Crystal  Space group  System  Method  Remark  Result  observed
orthorhombic Al₆CuRu₃(010) surface  Amm2, #38  4.3 Å film  DFT-HSE06  -  theoretical VBM–CBM gap 0.0 eV  -
tetragonal GaNi₇P₂(100) surface  I4/mmm, #139  3.6 Å film  DFT-r2SCAN  -  surface energy σ 1.9 J m⁻²  -
Ir2Rh2Zn2AlIn  P-42m  -  DFT-HSE06  -  mixing enthalpy with respect to P4̄3m IrRhZnAl and P4̄3m IrRhZnIn 26.16 meV atom⁻¹  -
Mn3Fe9CoNi2  Cm  -  HSEsol  -  theoretical VBM–CBM gap 0.0 eV  -
tetragonal LaNiPdSb₂(100) surface  P4/nmm, #129  4.6 Å film  r²SCAN+rVV10  -  DOS near EF (about ±0.2 eV) 0.515 states/eV per atom  -
tetragonal As₂Cr₂Sr  I4/mmm, #139  -  OFR2  not the ground state  DOS near EF (about ±0.4 eV) 0.625 states/eV per atom; spin polarisation in the vicinity of the Fermi level -16.46 %; maximum spin magnetic moment on a single atom 2.649 Bohr magnetons  ordered moment = 1.9 μB (for Cr, give or take 0.1, at 12 K, by neutron diffraction, on a polycrystal)
HfVZrCrN4  Pmm2  -  DFT-HSE06  -  theoretical VBM–CBM gap 0.0 eV  -
tetragonal Hg₂MgSe₅Zn₂(100) surface  I4̄m2, #119  4.2 Å film  DFT-PBEsol  -  surface energy σ 0.3 J m⁻²  -
wurtzite ZnO  P63mc  Mo substituting for Zn, 1 in 18  DFT-r2SCAN  doubtful  total spin moment per cell 2 Bohr magnetons  -
rhombohedral HgS₂Sn(112̄0) surface  R3̄m, #166  3.6 Å film  DFT-r2SCAN  -  surface energy σ 0.2 J m⁻²  -
tetragonal GaMgPt₆  P4/mmm, #123  -  DFT-PBEsol  -  DOS near EF (about ±0.4 eV) 0.652 states/eV per atom  -
orthorhombic As₂Sc₇Te₂  Imm2, #44  neutral interstitial Te, 33-atom cell  DFT-PBEsol  doubtful: the average over energy may be far from the value at the Fermi level itself, and can even change the other way  DOS near EF (about ±0.4 eV) 0.912 states/eV per atom  -
HfPdNiAl  P63mc  -  GAM  -  DOS near EF (about ±0.2 eV) 0.597 states/eV per atom  -
orthorhombic CuPd₃Zn(001) surface  Cmcm, #63  6.1 Å film  DFT-HSE06  doubtful: it includes the strain energy of another functional's geometry  surface energy σ 1.4 J m⁻²  -
W3Se2Te4  P-6m2  Br substituting for Se, 1 in 8  r²SCAN+rVV10  doubtful  theoretical max. energy gap near EF 0.322 eV  -
trigonal BiNiTe(112̄0) surface  P3m1, #156  8.0 Å film  DFT-HSE06  doubtful: it includes the strain energy of another functional's geometry  surface energy σ 0.6 J m⁻²  -